{"compound": "tetragonal ruthenium(IV) oxide (RuO2)", "space_group": "P42/mnm, #136", "method": "GFN1-xTB (tight binding)", "volume per atom [A^3/atom]": 10.5, "expt.": "volume = 10.46 Å³/atom (diffraction)"}
{"compound": "NaI", "space_group": "Fm-3m", "system": "at 2 GPa", "method": "HSE06@PBE", "calculated bandgap [eV]": 4.97, "expt.": "NaI (rock salt, Fm-3m) at ambient pressure: band gap = 5.9 eV (mostly low-temperature values)"}
{"compound": "cubic Mo1 Ni1 Ti1 W1", "space_group": "F-43m, #216", "method": "EAM (force field)", "B0 [GPa]": 190}
{"compound": "zinc blende boron phosphide", "space_group": "F-43m, #216", "method": "PBE", "B0 [GPa]": 162, "expt.": "bulk modulus = 165 GPa (cubic)"}
{"compound": "half-Heusler lithium zinc arsenide", "space_group": "F-43m, #216", "system": "at 16 GPa", "method": "GW (G0W0 from PBE)", "calculated bandgap [eV]": 1.21, "expt.": "LiZnAs (F-43m) at ambient pressure: band gap = 1.5 eV (direct)"}
{"compound": "rhombohedral perovskite potassium niobate", "system": "+0.5% uniaxial strain along [0001]", "method": "WC", "calculated minimum direct band gap [eV]": 3.027}
{"compound": "D019 Ti3In", "method": "r2SCAN+SOC", "remark": "doubtful: it includes the strain energy of another functional's geometry", "ΔEf [eV per atom]": -0.19}
{"compound": "tetragonal Ir1 Nb1 Pt1 Ru1", "space_group": "P4mm, #99", "method": "r2SCAN", "volume per atom [A^3/atom]": 15.2}